Calculated properties

crystal & symmetry & system & experiment & functional & coherence fraction κ$_{C}$/κ$_{L}$ at 300 K (MLIP, BTE) [%] & Γ$_{4ph}$/Γ$_{total}$ of heat-carrying modes (300 K, BTE, ML potential) [%] & phonon mean free path at 50% cumulative lattice thermal conductivity at 300 K (BTE, machine-learning potential) [nm] & lattice thermal conductivity κ$_{a}$ at 300 K (Boltzmann transport, ML potential) [W m-1 K-1] & κ$_{ph}$,b (300 K, MLIP + BTE) [W m-1 K-1] & c-axis κ$_{lat}$ at 300 K from Boltzmann transport with a machine-learned force field [W m-1 K-1] \\
\hline
cubic C & Fd-3m, #227 & temperature: 300, grain: 20 & thermal conductivity 2000 W/(m K) (diamond), thermal conductivity 2200 W/(m K) (300 K) & Boltzmann equation in PET-MAD, on a structure that the potential relaxed and DFT didn't & 0.00 & 1.0 & 556.5 & 2166.20 & 2166.20 & 2166.20 \\
cubic CuFeRh$_{4}$O$_{8}$ & F-43m, #216 & temperature: 300 & - & Boltzmann equation in PET-OMat, on a structure that the potential relaxed and DFT didn't & 3.90 & 11.2 & 36.7 & 9.40 & 9.40 & 9.40 \\
Ba₂PrSb₂Br & P-3m1 & temperature: 300 & - & Boltzmann equation in PET-OMat, on a structure that the potential relaxed and DFT didn't & 9.83 & 21.1 & 11.2 & 1.42 & 1.42 & 0.60 \\
orthorhombic MgAlRhO$_{4}$ & Imma, #74 & temperature: 300, grain: 20 & - & Boltzmann equation in PET-MAD, on a structure that the potential relaxed and DFT didn't & 0.85 & 2.8 & 114.3 & 48.89 & 62.16 & 43.65 \\
cubic Be$_{4}$Se$_{3}$S & P-43m, #215 & temperature: 300 & - & Boltzmann equation in PET-MAD, on a structure that the potential relaxed and DFT didn't & 0.60 & 5.3 & 198.0 & 65.96 & 65.96 & 65.96 \\
Na4Cu2O3 & Cmcm & temperature: 300 & - & Boltzmann equation in PET-MAD, on a structure that the potential relaxed and DFT didn't & 9.99 & 8.9 & 18.8 & 3.58 & 4.24 & 3.27 \\
trigonal KGa$_{3}$Al$_{2}$SnP$_{6}$ & P3m1, #156 & temperature: 300 & - & Boltzmann equation in PET-MAD, on a structure that the potential relaxed and DFT didn't & 0.74 & 9.1 & 52.5 & 18.57 & 18.57 & 3.06 \\
trigonal KAl$_{3}$SnP$_{4}$ & P3m1, #156 & temperature: 300 & - & Boltzmann equation in PET-MAD, on a structure that the potential relaxed and DFT didn't & 0.86 & 11.6 & 27.0 & 13.88 & 13.88 & 2.28 \\
delafossite YCuO2 & R-3m & temperature: 300 & - & Boltzmann equation in PET-MAD, on a structure that the potential relaxed and DFT didn't & 0.53 & 16.5 & 140.6 & 19.42 & 19.42 & 24.97 \\
tetragonal CuHgO$_{2}$ & I4$_{1}$/a, #88 & temperature: 300 & - & Boltzmann equation in PET-OMat, on a structure that the potential relaxed and DFT didn't & 6.42 & 8.8 & 20.5 & 4.28 & 4.28 & 3.46 \\
tetragonal Mg$_{3}$SnAs$_{2}$Se$_{2}$ & P-4m2, #115 & temperature: 300 & - & Boltzmann equation in PET-MAD, on a structure that the potential relaxed and DFT didn't & 0.37 & 11.4 & 91.8 & 17.32 & 17.32 & 9.86 \\
cubic Fe$_{2}$TiGe & Fm-3m, #225 & temperature: 300 & - & Boltzmann equation in PET-MAD, on a structure that the potential relaxed and DFT didn't & 0.39 & 8.2 & 45.9 & 53.36 & 53.36 & 53.36 \\
SrCaS2 & R-3m & temperature: 300 & - & Boltzmann equation in PET-MAD, on a structure that the potential relaxed and DFT didn't & 1.29 & 9.3 & 22.9 & 8.13 & 8.13 & 7.11 \\
cubic Mg$_{3}$NiO$_{4}$ & Pm-3m, #221 & temperature: 300 & - & Boltzmann equation in PET-OMat, on a structure that the potential relaxed and DFT didn't & 2.22 & 7.2 & 98.1 & 26.98 & 26.98 & 26.98 \\
ZnBeS2 & P-4m2 & temperature: 300 & - & Boltzmann equation in PET-MAD, on a structure that the potential relaxed and DFT didn't & 0.20 & 6.7 & 146.8 & 34.69 & 34.69 & 21.93 \\
KTl2Pt2Ir3Te10 & C2/m & temperature: 300 & - & Boltzmann equation in PET-MAD, on a structure that the potential relaxed and DFT didn't & 20.53 & 15.6 & 6.5 & 1.43 & 1.16 & 0.52 \\